Simulation summary

GGA-PBEsol run on MgCuSi [P31m], neutral Cu antisite on the Si site (CuSi) (next to 6 Cu and 3 Mg), 27-site supercell finished: density of states within about 0.4 eV of the Fermi level = 0.357 states/eV per atom
HSE run on Nb₂Co₂In (101) surface [P4/mbm], 5.6 Å thick layer (remark: doubtful: it includes the strain energy of another functional's geometry) finished: surface energy = 2.08 J/m2
GGA-PBEsol run on FeIr4Rh3 [C2/m], (010) surface, 4.0 Å film finished: surface energy = 3.03 J/m2
MACE-MPA-0 (machine-learned potential) run on SrPt₂In₂ [P-1], In-site Al (AlIn) (4-fold site), 1-in-12 replacement finished: substitution energy = -0.47 eV
GGA-PBEsol run on In₄Si [P-1] finished: energy of formation = 0.15 eV/atom
OFR2 run on Y₅Te [P4/mmm], Te-site Br (BrTe), 1-in-4 replacement finished: substitution energy = 0.66 eV
HSE run on Sr₂Ag₂ZrS₅ [C2/m], neutral Sr vacancy (VSr), 30-atom cell, chemical potentials of the pure elements (remark: doubtful: it includes the strain energy of another functional's geometry) finished: defect formation energy = 6.53 eV
PET-MAD-S 1.6 (machine-learned potential) run on Au₃Cu₂ [C2/m] finished: bulk modulus = 128 GPa
GGA-PBEsol run on CaPt₄Ga₆ [P-6m2], Ga-site Hg (HgGa) (5-fold site), 1-in-18 replacement finished: density of states within about 0.4 eV of the Fermi level = 0.367 states/eV per atom
HSE run on Y₃Zn [P4/mmm], neutral interstitial Zn (Znᵢ), 32-site supercell finished: density of states within about 0.4 eV of the Fermi level = 0.945 states/eV per atom
r²SCAN run on aluminum (Al), (001) slab, 10.0 Å thick layer finished: density of states within about 0.2 eV of the Fermi level = 0.409 states/eV per atom
r²SCAN run on Ca₂Cu₈SbAs₃ [Amm2] finished: calculated band gap = 0.00 eV
HSE run on RhNbO4 [I41md], (110) surface, 11.9 Å film finished: ionization energy = 7.69 eV
HSE run on BaB2GeO6 [R-3], P substituting for O, 1 in 24 finished: lattice constant a = 4.899 Å, lattice constant c = 17.71 Å, mean distance from the doped site to its nearest neighbour = 1.885 Å, change in volume per atom = 3.916 %
HSE run on Y₅InTe₄, thin film exposing the (001) face, thickness ≈ 9 Å, indices referred to the ordered cell finished: density of states within about 0.2 eV of the Fermi level = 0.319 states/eV per atom
HSE run on SrIn₂Bi (100) surface [Pmmn], 7.3 Å thick layer (remark: doubtful) finished: density of states within about 0.2 eV of the Fermi level = 0.162 states/eV per atom
r2SCAN+rVV10 run on LaNi2Ga [P63/mmc] finished: density of states within about 0.2 eV of the Fermi level = 0.694 states/eV per atom
HSE run on MoPt₃ [P4/mmm], neutral Pt antisite on the Mo site (PtMo), 36-site supercell finished: density of states within about 0.4 eV of the Fermi level = 0.612 states/eV per atom
GGA-PBEsol run on In₇As₆Sb [P1], As-site S (SAs) (site 5 of 6), 1-in-12 replacement (remark: doubtful) finished: substitution energy = -0.20 eV
HSE run on chalcopyrite zinc germanium arsenide, Ge-site Te (TeGe), 1-in-8 replacement finished: calculated gap between filled and empty levels = 0.000 eV
HSE12s+SOC run on PtZnIn (110) surface [F-43m], 6.5 Å thick layer finished: density of states within about 0.2 eV of the Fermi level = 0.418 states/eV per atom
HSE run on wurtzite boron phosphide, B-site Au (AuB), 1-in-36 replacement (remark: doubtful: it includes the strain energy of another functional's geometry) finished: substitution energy = 5.06 eV
HSE run on Ta₂V₂Si₄AsP₃ [I4mm] finished: calculated band gap = 0.00 eV
TM run on Mg₄Ag₃Sn [R-3m], neutral Ag antisite on the Mg site (AgMg) (next to 7 Ag, 6 Mg and 1 Sn), 32-site supercell finished: density of states within about 0.4 eV of the Fermi level = 0.283 states/eV per atom
BEEF-vdW run on Sr₂Pd₃ZnSi₄ [C222] finished: density of states within about 0.4 eV of the Fermi level = 0.415 states/eV per atom
MS0 run on Co₂Al₅ [P6₃/mmc], Al-site Ru (RuAl) (next to 6 Al and 6 Co), 1-in-20 replacement (remark: doubtful: it includes the strain energy of another functional's geometry) finished: substitution energy = 0.82 eV
r²SCAN run on WAlO₄ [C2/m] finished: lattice constant a = 9.113 Å, lattice constant b = 5.720 Å, lattice constant c = 4.560 Å; vs experiment: a = 9.069, b = 5.705, c = 4.541 Å (X-ray diffraction, on the paper's own axes)
TASK run on Na₃LuCl₆ [R3], neutral Cl vacancy (VCl) (site 1 of 2), 30-site supercell finished: net spin moment of the cell = 1 μB, largest spin moment on one atom = 0.203 μB
BLYP run on FeCo₂NiB₄ [Pm], B-site Al (AlB) (site 3 of 4), 1-in-16 replacement finished: density of states within about 0.4 eV of the Fermi level = 0.385 states/eV per atom
GGA-PBEsol run on Ti₅Mn₄Fe (101) surface [P4/mmm], 5.8 Å thick layer (remark: doubtful) finished: density of states within about 0.2 eV of the Fermi level = 0.830 states/eV per atom, spin polarisation near the Fermi level = -4.29 %, largest spin moment on one atom = 3.510 μB
r²SCAN run on Ta₃Mo₂ [I4/mmm], Mo-site Mn (MnMo), 1-in-10 replacement finished: substitution energy = 0.41 eV
r2SCAN+D3(BJ) run on InGa₃TeSe₃ [Cm], two-dimensional crystal, 2 ML (remark: doubtful) finished: ionization energy = 5.53 eV